DFT results

Calculations on Pt$_2$U in I4/mmm with r²SCAN yield a site magnetic moment (max.) of 1.86 μB, a magnetic polarization J of 0.00 T, a magnitude of the spin polarisation of the Fermi-level density of states of 0.0 % and an energy of the lowest non-ferromagnetic order relative to the ferromagnetic state of -38 meV per magnetic atom.
With r2SCAN+rVV10, we obtain for the (110) surface of LiBaF3 in Pm-3m (another cut) (remark: may be polar) a surface formation energy of 3.02 J m⁻².
Calculations on AlPtSr (001) in P4/nmm with r2SCAN+rVV10 yield a work function Φ of 2.32 eV.
As measured, GaP (F-43m) has a volume of 20.24 Å³/atom (diffraction). With r2SCAN+rVV10, we obtain for hexagonal GaP a volume per atom of 20.1 Å^3/atom.
In experiments on ZnSiAs2 (chalcopyrite, I-42d), the density is 4.7 g/cm³. Calculations on ZnSiAs2 in R3m with r²SCAN yield a calculated density of 4.64 g/cc, an atomisation energy per atom of 3.14 eV/atom and an electronic DOS g(E$_F$) of 0.094 per eV per atom.
With HSE (32% exact exchange), we obtain for Al$_{18}$Ga$_{28}$In$_2$N$_{48}$:C at a strain of −2% an energy of formation from the unstrained binaries of 75 meV per cation.
With r²SCAN, we obtain for Eu$_2$TeF$_2$ in I4/mmm (remark: the magnetic order is undecided) a site magnetic moment (max.) of 6.75 μB, a magnetic polarization J of 1.48 T and an energy of the lowest non-ferromagnetic order relative to the ferromagnetic state of 0.0 meV per magnetic atom.
With r²SCAN, we obtain for interstitial He in Nb5GaSn2 in I4/mcm a single-atom helium binding energy in the host of -3.32 eV, a partial atomic volume of a single added He atom of 7.2 Å^3 and a change in total cell magnetisation on addition of one helium atom of 0.00 μB.
Calculations on GaSb-based alloy (GaAs fraction: 20%, dopant: Zn, doping level: 10^19/cm³, growth temp.: 450 °C, anion share: 0.3) with VASP (PBEsol with hybrid band edges) yield a log₁₀ of the hole density in cm⁻³ of 19.00, a log₁₀ of the charge carried by compensating defects in e per cm³ of 13.59 and a chemical-potential supersaturation of -0.231 eV.
Calculations on RbSnBr3 in Pna21 with HSE06 yield a computed band-gap energy of 1.70 eV.
When ZnTe (F-43m) is measured, the formation enthalpy is -119.3 kJ/mol, or -0.6182 eV/atom (298 K). With HSE06+D3, we obtain for hexagonal ZnTe in P6$_3$mc a formation energy of -0.52 eV/atom.
With r²SCAN, we obtain for Au$_2$Li$_2$Na in P4/mbm a volume per atom of 17.5 Å^3/atom.
With HSE (33% exact exchange) with PBEsol spin-orbit shift, we obtain for GaSb (dopant: Zn, doping density: 10^18.5/cm³, growth: 700 °C at anion share 0.85) an acceptor energy level of 0.0106 eV.
Calculations on SiO2: α-quartz with 2 F and 2 H added, and 1 O removed, in charge state +2, structure a57345 with our DFT code (PBEsol) yield an energy relative to the initial configuration of -1.12 eV.
With r2SCAN+rVV10, we obtain for BaSiO$_3$ in P2$_1$2$_1$2$_1$ a net magnetic moment μ of 0.00 μB per atom.
With r²SCAN, we obtain for AlNi$_2$Si$_3$ in Pn-3m a calculated density of 4.78 g/cc, an atomisation energy per atom of 4.95 eV/atom and an electronic DOS g(E$_F$) of 0.19 per eV per atom.
Calculations on PtThGe in F-43m with HSE06 yield a computed lowest direct bandgap of 0.95 eV.
Calculations on the (001) surface of CrZrO5 in P4/n (no spin) with r2SCAN+rVV10 yield a surface formation energy of 0.92 J m⁻².
With PBE, we obtain for Zn$_4$Zr$_3$Mg$_2$ in I4/mmm a calculated density of 5.72 g/cc, a ΔE vs. competing phases of 23 meV atom⁻¹, an atomisation energy per atom of 3.10 eV/atom and an electronic DOS g(E$_F$) of 0.44 per eV per atom.
With r2SCAN+rVV10, we obtain for Bi$_2$La (112) in I4/mmm a work function Φ of 3.57 eV.
Calculations on Be$_2$Cu (111) in Fd-3m with PBE yield a surface formation energy of 2.29 J m⁻².
With r²SCAN, we obtain for SnNa$_4$S$_4$ in P-42$_1$c a volume per atom of 23.7 Å^3/atom.
With PBE, we obtain for PdZr$_2$H$_2$ (101) in I4/mmm a work function Φ of 3.96 eV.
With r2SCAN+rVV10, we obtain for Y$_5$H$_7$Se$_4$ (0001) in R3m a surface formation energy of 0.59 J m⁻².